crystal & space group & system & functional & remark & result & measured \\
\hline
NbSi$_2$ & P6$_4$22 & (10$\bar{1}$1) surface, outer planes as cut: NbSi/Si/Si2/Si at depths of 0.0/0.5/1.2/1.8 Å & r2SCAN+rVV10//rev-vdW-DF2 & not checked against measurements & work function φ 4.06 eV & NbSi2 (P6222): work function = 4.34 eV \\
W & Im$\bar{3}$m & (210) surface, off-cut from (110), not reconstructed & RPBE on rescaled PBEsol geometries & not checked against measurements & work function φ 4.15 eV & work function = 4.38 eV ((210) face) \\
WAl$_5$ & P6$_3$22 & (10$\bar{1}$1) surface, outer planes as cut: Al/Al/Al/Al at depths of 0.0/0.3/0.6/1.0 Å, number 1 by rising energy of 3 such terminations, which differ deeper down & r2SCAN+rVV10//rev-vdW-DF2 & not checked against measurements & work function φ 4.74 eV & - \\
Rh(111) surface alloy with 25 at.% Ta in the outermost layer & - & - & r2SCAN+rVV10 & the slab's magnetism may be an artefact; the added element's arrangement is assumed & work function φ 5.17 eV & - \\
IrSi & Pnma & (101) surface, outer planes as cut: Si/Si/Si/Ir2 at depths of 0.0/1.0/1.5/1.7 Å, axes: 5.6 × 3.3 × 6.3 Å & r2SCAN+rVV10//rev-vdW-DF2 & not checked against measurements & work function φ 5.11 eV & IrSi (Pnma): work function = 5.08 eV (photoemission in UHV) \\
TiSi$_2$ & Fddd & (111) surface, outer planes as cut: Si/Si/Si/Ti at depths of 0.0/0.3/1.2/1.5 Å, axes: 4.8 × 8.3 × 8.5 Å & r2SCAN+rVV10//rev-vdW-DF2 & not checked against measurements & work function φ 5.05 eV & TiSi2 (Fddd): work function = 3.95 eV \\
CuAl$_2$ & I4/mcm & (100) surface, outer planes as cut: Al2/Al2/Cu2/Al2 at depths of 0.0/1.1/2.1/3.0 Å, axes: 6.0 × 6.0 × 4.9 Å & r2SCAN+rVV10//rev-vdW-DF2 & not checked against measurements & work function φ 4.50 eV & - \\
CoSi$_2$ & - & (335) surface, fluorite structure, unreconstructed, vicinal to (111), terraces terminated by a complete Si-Co-Si trilayer, third most stable edge termination in PBEsol at mid-range chemical potentials, lowest-coordinated atom 4-fold Co, Si deficit of 1 per period relative to bulk plus terraces & RPBE on rescaled PBEsol geometries & not checked against measurements & work function φ 4.49 eV & - \\
Al$_3$Ti & I4/mmm & (101) surface, outer planes as cut: Al/Al/Ti/Al at depths of 0.0/0.9/1.8/2.6 Å, axes: 3.8 × 3.8 × 8.6 Å & r2SCAN+rVV10//rev-vdW-DF2 & not checked against measurements & work function φ 4.06 eV & - \\
ScSi & Cmcm & (110) surface, outer planes as cut: Sc/Sc/Si/Si at depths of 0.0/1.0/2.1/2.7 Å, axes: 4.0 × 9.9 × 3.7 Å & optB88-vdW//rev-vdW-DF2 & not checked against measurements & work function φ 3.61 eV & - \\
PtSi & Pnma & (100) surface, outer planes as cut: Si/Si/Pt/Pt at depths of 0.0/0.8/1.8/1.9 Å, axes: 5.7 × 3.6 × 6.0 Å & r2SCAN+rVV10//rev-vdW-DF2 & not checked against measurements & work function φ 5.16 eV & PtSi (Pnma): work function = 4.97 eV \\
Co(0001) surface alloy with 25 at.% Ga in the outermost layer & - & - & r2SCAN+rVV10 & the added element's arrangement is assumed & work function φ 4.71 eV & - \\
NiSi$_2$ & Fm$\bar{3}$m & (110) surface & rev-vdW-DF2 & not checked against measurements & work function φ 4.81 eV & NiSi2 (Fm-3m): work function = 5.03 eV \\
NbAl$_3$ & I4/mmm & (211) surface, outer planes as cut: Al/Al/Al/Nb at depths of 0.0/0.4/0.8/1.3 Å, axes: 3.8 × 3.8 × 8.6 Å & optB88-vdW//rev-vdW-DF2 & not checked against measurements & work function φ 4.31 eV & - \\
(100) surface of gold & - & - & DFT-PBEsol & - & work function φ 5.16 eV & - \\
CuAl & C2/m & (100) surface, outer planes as cut: Al/Cu/Cu/Al at depths of 0.0/0.9/1.0/1.9 Å, axes: 12.1 × 4.1 × 6.9 Å & optB88-vdW//rev-vdW-DF2 & not checked against measurements & work function φ 4.33 eV & - \\
Ni$_2$Al$_3$ & P$\bar{3}$m1 & (01$\bar{1}$1) surface, outer planes as cut: Ni/Al/Al/Ni at depths of 0.0/0.4/1.4/1.8 Å, axes: 4.0 × 4.0 × 4.9 Å & RPBE//rev-vdW-DF2 & not checked against measurements & work function φ 4.48 eV & - \\
MoSi2 & I4/mmm & (001) surface, outer planes as cut: Mo/Si/Si/Mo at depths of 0.0/1.3/2.6/3.9 Å, axes: 3.2 × 3.2 × 7.9 Å & rev-vdW-DF2 & not checked against measurements & work function φ 4.19 eV & MoSi2 (I4/mmm): work function = 4.73 eV \\
Cu & Fm$\bar{3}$m & cleavage fracture on a (111) plane decorated with Ir_Cu substitutional defects, Ir at the cleaved surface after relaxation, Ir areal density 4.52 nm⁻², i.e. 1 per 4 in-plane primitive cells, uncharged cell, interlayer spacing 2.06 Å at the cut & DFT-r2SCAN & - & work function φ (of the face with Ir) 5.09 eV & - \\
Ni(111) under 1.5% of biaxial tension & - & - & r2SCAN+rVV10 & - & work function φ 4.90 eV & - \\
RuAl & Pm$\bar{3}$m & (5 $\bar{1}$ 1)-oriented surface, unreconstructed, vicinal to Al-ended (100), second lowest-energy edge termination in PBEsol at midway chemical potentials, whose least coordinated atom is Al with 4 neighbours, with 1 more Al atom per period than the crystal and its terraces would have & r2SCAN+rVV10 on rescaled PBEsol geometries & not checked against measurements & work function φ 3.80 eV & - \\
TaAl3 & I4/mmm & (110) surface, D022 structure, 16.3 Å slab, relaxed in the 1×1 cell, cut between atomic planes 1.36 Å apart, with Al outermost on one side and Ta and Al on the other & DFT-r2SCAN & - & work function φ (on the side cut with Al outermost) 3.90 eV; work function φ (on the side cut with Ta and Al outermost) 4.32 eV & - \\
Mo & Im-3m & (750) surface, unreconstructed, vicinal to (110) & r2SCAN+rVV10 on rescaled PBEsol geometries & not checked against measurements & work function φ 4.45 eV & Mo (Im-3m): work function = 4.27 eV (mean of several measurements) \\
Al & Fm-3m & (401) surface, unreconstructed, vicinal to (100) & r2SCAN+rVV10 on rescaled PBEsol geometries & not checked against measurements & work function φ 4.35 eV & Al (Fm-3m): work function = 4.17 eV (measured in UHV) \\
TaSi2 & P6422 & (10-11) surface, outer planes as cut: Si/Si/Si/TaSi at depths of 0.0/0.1/0.7/1.2 Å & rev-vdW-DF2 & not checked against measurements & work function φ 5.05 eV & TaSi2 (P6422): work function = 4.75 eV \\
TiN & Fm$\bar{3}$m & (553) surface, unreconstructed stepped surface with N-terminated (111) terraces, edge termination favoured by PBEsol at midpoint chemical potentials, minimum coordination number 3 (on N), N-deficient by 0.67 atoms per period vs. bulk and terraces & DFT-PBEsol & not checked against measurements & work function φ 5.32 eV & TiN (Fm-3m): work function = 3.74 eV \\
Ir & Fm$\bar{3}$m & (5 $\bar{1}$ 1)-oriented surface, off-cut from (100), not reconstructed & LDA on rescaled PBEsol geometries & not checked against measurements & work function φ 5.69 eV & - \\
VAl3 & I4/mmm & (101) surface, outer planes as cut: Al/V/Al/Al at depths of 0.0/0.9/1.7/2.6 Å, axes: 3.8 × 3.8 × 8.3 Å & RPBE//rev-vdW-DF2 & not checked against measurements & work function φ 4.44 eV & - \\
TiSi & Pnma & (110) surface, outer planes as cut: Si/Si/Ti/Ti at depths of 0.0/0.3/0.7/1.2 Å, axes: 6.5 × 3.6 × 5.0 Å & r2SCAN+rVV10//rev-vdW-DF2 & not checked against measurements & work function φ 5.10 eV & - \\
NiSi & Pnma & (201) surface, outer planes as cut: Si/Si/Ni/Si at depths of 0.0/0.3/0.6/0.8 Å, axes: 5.2 × 3.4 × 5.6 Å & RPBE//rev-vdW-DF2 & not checked against measurements & work function φ 4.66 eV & NiSi (Pnma): work function = 4.84 eV \\
Al$_3$Sc & - & (111) surface, L12 structure, unreconstructed & DFT-PBEsol & not checked against measurements & work function φ 4.37 eV & - \\
ZrAl3 & I4/mmm & (101) surface, outer planes as cut: Al/Zr/Al/Zr at depths of 0.0/0.5/1.0/1.4 Å, axes: 4.0 × 4.0 × 17.3 Å & RPBE//rev-vdW-DF2 & not checked against measurements & work function φ 4.03 eV & ZrAl3 (phase not stated): work function = 3.31 eV (1400 K, approximate) \\